Task: estimate the r2SCAN result for chalcostibite CuSbS2 in Pnma (-1.2% biaxial strain in the (100) plane).
Answer: lowest Γ-point phonon frequency excluding acoustic modes (imaginary reported as negative) 34.79 1/cm, average lattice thermal conductivity at 300 K 3.547 W/(m·K) and Tr(κL)/3 at 300 K with zero isotopic mass variance 3.560 W/(m·K)
When unstrained CuSbS2 (Pnma) is measured, the thermal conductivity is 1.5 W/(m K) (300 K).

Q: What does r²SCAN+D3(BJ) give for CdSbO2F in P21/m, No. 11 (ε_biax = +1% in the (100) plane)?
A: The lowest Γ-point phonon frequency excluding acoustic modes (imaginary reported as negative) is 24.99 1/cm.

Q: What does PBEsol give for Mn2CoGa intermetallic in P4mm, No. 99 (remark: doubtful; without LO-TO splitting)?
A: The highest phonon wavenumber at q = 0 (without LO–TO splitting) is 277 1/cm.

Task: estimate the PBEsol result for CaHOF in Pmn21.
Answer: heat of formation -2.7 eV/atom

Task: estimate the PBEsol result for Ca2Co4B4ON in Cmmm.
Answer: average distance from O to its 2 nearest neighbors 1.538 Å

Task: estimate the PBEsol result for Bi4O7 (bismuth oxide) in P-1, No. 2 (ε_biax = +1% in the (001) plane).
Answer: lowest Γ-point phonon frequency excluding acoustic modes (imaginary reported as negative) 42.43 1/cm

Q: What does rVV10 give for YHCl2 in P63/mmc?
A: The lowest Γ-point phonon frequency excluding acoustic modes (imaginary reported as negative) is 26.26 1/cm.

Q: What does PBEsol+DMFT give for Hf2ZrTa3Mn6 intermetallic in Cmmm, No. 65?
A: The maximum PM-phase persistent d-shell moment is 0.314 μB, the largest instantaneous d-electron local moment is 1.862 μB and the mass enhancement m*/m is 1.353.

Task: estimate the PET-OMat-S (machine-learned potential) result for KAuC2 (potassium gold carbide) in P42/mmc, No. 131 (+2.4% biaxial (001) strain at constant perpendicular cell length).
Answer: strain energy 17.60 meV per atom and ⟨σ∥⟩ (tension positive) 4.186 GPa

Q: What does rVV10 give for CdPbSeTe in P3m1?
A: The heat of formation is -0.3 eV/atom.

Q: What does PBEsol give for Ba2MgSb2 (barium magnesium antimonide) in Cmc21, No. 36?
A: The mh* (harmonic average over directions) is 0.327 mₑ, the Voigt–Reuss–Hill shear modulus is 17.79 GPa, the E_VRH is 44.99 GPa, the polycrystalline Poisson's ratio ν (Hill average) is 0.264 and the polycrystalline longitudinal elastic wave velocity vl is 3.384 km s⁻¹.

Q: What does mBEEF give for CsPbTlCl6 (cesium lead thallium chloride) in P312, No. 149 (+2% biaxial (11-20) strain at constant perpendicular cell length)?
A: The strain energy is 1.783 meV per atom and the ⟨σ∥⟩ (tension positive) is 0.520 GPa.